Computed values

face-centered cubic Ag, at 1.5 GPa by SCC-DFTB (tight binding) => volume 19.0 Å³/atom; vs measured: Ag (Fm-3m) at ambient pressure: volume 17.05 Å³/atom (293 K, diffraction)
BaPb3Se4 (space group Pm-3m) by PET-OMAD-S (machine-learned potential) => volume 30.3 Å³/atom
zinc-blende CdTe (space group F-43m), biaxially strained by +3.6% in the (001) plane by DFT (r2SCAN) => volume 35.9 Å³/atom; vs measured: unstrained CdTe (F-43m): volume 34.01 Å³/atom (diffraction)
SnP (space group I4mm) by DFT (r2SCAN) => volume 22.4 Å³/atom
bcc Rb, at 8 GPa by DFT (r2SCAN) => volume 43.0 Å³/atom; vs measured: Rb (Im-3m) at ambient pressure: volume 88.37 Å³/atom (77 K, diffraction)
ScMg4 (space group I4/m) by PET-OMAD-S (machine-learned potential) => volume 22.6 Å³/atom
bcc Li by WC => volume 20.1 Å³/atom; vs measured: volume 21.05 Å³/atom (20 K, diffraction)
C15 NaPt2 (space group Fd-3m) by WC => volume 17.6 Å³/atom; vs measured: volume 17.45 Å³/atom (diffraction)
ScAuGa (space group P63mc) by PET-OMat-S (machine-learned potential) => volume 18.7 Å³/atom
half-Heusler ZrCoSb by DFT-PBEsol => volume 18.2 Å³/atom
w-InN by DFT (LDA) => volume 15.0 Å³/atom; vs measured: volume 15.39 Å³/atom (diffraction)
perovskite KZnF3 by DFT (r2SCAN) => volume 13.3 Å³/atom; vs measured: volume 13.29 Å³/atom (diffraction)
diamond cubic Sn, biaxially strained by +1.5% in the (001) plane by DFT-PBEsol => volume 35.3 Å³/atom; vs measured: unstrained Sn (Fd-3m): volume 34.19 Å³/atom (diffraction)
HfZrCSi (space group P4/mmm) by DFT (r2SCAN) => volume 16.1 Å³/atom
HfSiC2 (space group P3m1), biaxially strained by -1.6% in the (0001) plane by DFT-PBEsol => volume 12.8 Å³/atom
RuO2 (space group P42/mnm), [110] axis strained uniaxially by -0.5% by DFT (r2SCAN) => volume 10.4 Å³/atom; vs measured: unstrained RuO2 (P42/mnm): volume 10.46 Å³/atom (diffraction)